First-principles data

We ran rev-vdW-DF2 on 3R-WS2 (#160) and found that its volume is 18 Å³/atom. As measured, it has a volume of 17.74 Å³/atom (diffraction). When Ta3Nb3Pb2 (#155) is calculated with PET-OMAD-S (machine-learned potential), the shear modulus (Hill average) is 39.83 GPa, the Young's modulus (Hill average) is 110.3 GPa, the elastic constant C11 is 210.6 GPa, the elastic constant C12 is 126.7 GPa, the elastic constant C13 is 142.2 GPa and the elastic constant C33 is 191.2 GPa. When CoPtGeSi (#4) (uniaxial strain ε = -2.4% along [100]) is calculated with DFT-PBE, the volume is 14 Å³/atom. When Ni (Fm-3m) is calculated with DFT (LDA), the bulk modulus is 259 GPa. In experiments on it, the bulk modulus is 176 GPa (fcc, polycrystal). We ran optB88-vdW on Fe3NiP4 (#6) (uniaxial strain ε = -1.5% along [100]) and found that its density of states within about 0.2 eV of the Fermi level is 0.370 states/eV per atom, its energy relative to the unstrained cell is 2.856 meV/atom and its uniaxial stress, positive in tension is -5.172 GPa. We ran DFT-PBE on V7Ru6P8 (#175) and found that its net magnetic moment is 0.1 μB/atom. We ran DFT-PBEsol on SiC (#119) ((001) in-plane biaxial strain of +2%, no out-of-plane cell relaxation) (remark: doubtful) and found that its energy relative to the unstrained cell is 9.729 meV/atom. We ran MACE-MPA-0 (machine-learned potential) on La2Ag3Ni3Al4 (#38) and found that its lowest optical phonon at the zone centre (negative if imaginary) is 58.97 cm⁻¹. We ran PBE0@PBE on KPd2O3 (#166) (under biaxial strain of +1% in the (0001) plane) and found that its calculated band gap is 2.4 eV. When 2H delafossite CuInO2 (under biaxial strain of -3% in the (0001) plane) is calculated with HSEsol, the calculated smallest direct gap is 2.651 eV. When TaNbO4 (#65) (pressurized to 8 GPa) is calculated with DFT (LDA), the density of states within about 0.2 eV of the Fermi level is 0.460 states/eV per atom. When Sn3Ge3As8 (#166) (pressurized to 0.5 GPa) is calculated with DFT-r2SCAN, the density of states within about 0.4 eV of the Fermi level is 0.505 states/eV per atom.